Simulation summary

* trigonal In2ScN3 [P-3m1, no. 164], biaxial ε∥ = -2.25%, (0001) plane: PBEsol on HSE06 bands with spin–orbit coupling electron mobility (directional average, 300 K) 1288 cm² V⁻¹ s⁻¹, average in-plane electron mobility at 300 K (strain plane) 1238 cm² V⁻¹ s⁻¹, μe at 300 K (⊥ strained plane) 1388 cm² V⁻¹ s⁻¹, directionally averaged hole mobility at 300 K 155.2 cm² V⁻¹ s⁻¹, mean in-plane hole mobility at 300 K (plane of strain) 205.5 cm² V⁻¹ s⁻¹, hole mobility μ⊥ at 300 K (perpendicular to the strain plane) 54.78 cm² V⁻¹ s⁻¹
* Pt5S3Se5Te2 [P3m1], at 8 GPa: optB86b-vdW electronic density of states near the Fermi level (within about 0.4 eV) 0.295 states/eV per atom
* monoclinic Ca2O2Br3 [C2/m, no. 12]: PBEsol E_f -1.76 eV atom⁻¹
* zinc-blende CdSe, uniaxial [110] strain of +1.5%: N12 lowest zone-center optical phonon frequency (negative if imaginary) 158.8 1/cm
* MgZnSc4O8 [R3m]: PET-MAD-S 1.6 (machine-learned potential) C44 61.51 GPa, VRH Poisson's ratio 0.303, longitudinal acoustic velocity (polycrystalline average) 7.985 km/s, transverse acoustic velocity vT in polycrystalline form 4.246 km/s, θD^el 620.7 K
* rhombohedral Pt3Sc4 [R-3m, no. 166]: r2SCAN ρab (phonon-limited, 300 K) 28.11 uOhm cm, phonon-limited resistivity along the c axis at 300 K 30.51 uOhm cm, electron-phonon coupling strength λ 0.231, mean free path of electrons at 300 K 8.949 nm
* orthorhombic YSeO [Cmce, no. 64]: PBEsol polycrystalline shear modulus in the Voigt-Reuss-Hill approximation 46.51 GPa, Hill-averaged Young's modulus 121.4 GPa, VRH Poisson's ratio 0.305, longitudinal acoustic velocity (polycrystalline average) 5.340 km/s, transverse acoustic velocity vT in polycrystalline form 2.829 km/s, θD^el 362.5 K
* rhombohedral Pt2PdSb2 [R-3m, no. 166], uniaxial [1-100] strain of +2%: r²SCAN-L electronic density of states near the Fermi level (within about 0.2 eV) 0.379 states/eV per atom
* monoclinic ordered WS1.2Se0.8 [Cm, no. 8]: rVV10 calculated direct gap Eg,dir 1.621 eV
* In4PbGe3Te4 [Cm]: rVV10 cell volume per atom 34.5 A^3/atom
* tetragonal CdLa2O2 [I4/mmm, no. 139]: PBEsol electronic density of states near the Fermi level (within about 0.2 eV) 0.646 states/eV per atom, polycrystalline shear modulus in the Voigt-Reuss-Hill approximation 24.53 GPa, Hill-averaged Young's modulus 64.15 GPa, C11 112.0 GPa, C12 40.51 GPa, C13 39.32 GPa
* rhombohedral ZnHOF [R3m, no. 160], starting from the R3m structure: PBEsol cell volume per atom 10.0 A^3/atom [measured: ZnHOF (Pnma): volume = 9.38 Å³/atom (diffraction)]
* orthorhombic Al2MgO4 [Imma, no. 74]: r2SCAN total-energy difference E − E_Fd-3m 39.02 meV per atom
* CuGaTeSe [Cc]: PBEsol (remark: doubtful: the gap is so narrow that the bands may be inverted) electron effective mass m* 0.03 m_0
* tetragonal ordered InAs0.8Sb0.2 [I-4m2, no. 119]: GFN1-xTB (tight binding) cell volume per atom 29.4 A^3/atom
* Fr4ZnAsP [R3m]: PBEsol bulk modulus 14 GPa